Calculated properties

SCAN gives B3 N4 Sc1 (Amm2, No. 38) (Imm2 order) (remark: doubtful: a label or description may not fit the structure that was computed) a computed Eg of 0.69 eV. SCAN predicts that Hf2 Ir4 Mg1 Zn1 (I4/mmm, No. 139) (on the lattice of Ir4MgZnAl2) has a computed Eg of 0.00 eV. MACE-MPA-0 (machine-learned potential) predicts that AuCu3-type PuAl₃ has a volume of 19.5 Å3/atom. mBEEF predicts that Fe2BiSbO8 (Immm) (remark: doubtful: the gap is so narrow that the bands may be crossed or inverted) has a computed Eg of 0.08 eV. HSE06 predicts that K1 Rb1 S4 Sc2 (P6̄m2, No. 187) has a computed Eg of 2.86 eV. HSE06 predicts that Sb1 Tl3 (Pm3̄m, No. 221) has a computed Eg of 0.00 eV. PBEsol gives Cl5 Mn1 Mo1 (C2/c, No. 15) a magnetic moment per atom of 0.29 μB per atom. PBEsol predicts that VTi2 (Fd-3m) has a volume of 15.7 Å3/atom. AM05 predicts that C2 Pb1 Si7 (Imm2, No. 44) (remark: doubtful: it includes the strain energy of another functional's geometry) has an enthalpy of formation of 0.28 eV per atom. PBEsol+DMFT predicts that Cr1 Hf1 Mn1 O6 (P312, No. 149) has a maximum dynamically screened moment of a d shell in the paramagnetic state of 2.912 Bohr magnetons and a largest instantaneous d-shell moment m_inst of 3.112 Bohr magnetons. MS2 predicts that Cd1 Pb3 S1 Se3 (Immm, No. 71) (Imm2 order with 42% unlike pairs) (remark: doubtful: it includes the strain energy of another functional's geometry) has an enthalpy of formation of -0.49 eV per atom. MACE-MPA-0+D3(BJ) (machine-learned potential) predicts that C₅H₅ClIN (P2₁/m, No. 11) (remark: doubtful: it relaxed to a cell whose proportions differ from the given one's by over 8%) has a volume of 14.6 Å3/atom. In experiments on it, the volume is 14.63 Å³/atom (295 K, diffraction). Stillinger-Weber (force field) gives Cd3 S1 Te2 (Imm2, No. 44) (-1% biaxial strain in the (001) plane) a strain energy of 1.360 meV atom⁻¹ and a mean in-plane normal stress in the tension-positive convention of -0.712 GPa. vdW-DF3-opt1 predicts that C1 Si6 Ta10 (P3̄1m, No. 162) (remark: doubtful: it includes the strain energy of another functional's geometry) has an enthalpy of formation of -0.62 eV per atom. PBEsol gives Ga1 Sc3 (P6₃/mmc, No. 194) a computed Eg of 0.00 eV. PBEsol gives Ir1 Mn1 Rh1 V1 (Pmmm, No. 47) (remark: doubtful) a volume of 12.9 Å3/atom. HSE06 gives Ba3 O6 Pd2 Sr1 (C2, No. 5) a computed Eg (direct) of 1.914 eV. MS2 predicts that Cs2 H1 I1 (P4/mbm, No. 127) (+1% biaxial strain in the (001) plane, other dimensions held) has an electron effective mass of 0.71 m_e. HSE06 predicts that Bi2 Te3 (R3̄c, No. 167) has a computed Eg (direct) of 1.131 eV. Experiment gives Bi2 Te3 (R-3m) a smallest direct gap of 0.18 eV. PBEsol predicts that Fe1 Ni6 Sn1 (P4/mmm, No. 123) has a volume of 11.5 Å3/atom. EAM (force field) gives Au4 Ti1 (I4/m, No. 87) (+2% biaxial strain in the (001) plane) a volume of 17.5 Å3/atom. LDA predicts that C2 In2 Ta1 Ti3 (P3m1, No. 156) (remark: doubtful: it includes the strain energy of another functional's geometry) has an enthalpy of formation of -0.71 eV per atom. SCAN predicts that Cs6AgAuSe2 (P-6m2) has a computed Eg (direct) of 2.010 eV. r²SCAN gives Au1 Cu2 Pd6 Sn3 (Pmmm, No. 47) (-0.75% biaxial strain in the (010) plane) (remark: without LO-TO splitting) a highest phonon wavenumber at q = 0 (without LO–TO splitting) of 199 cm^-1.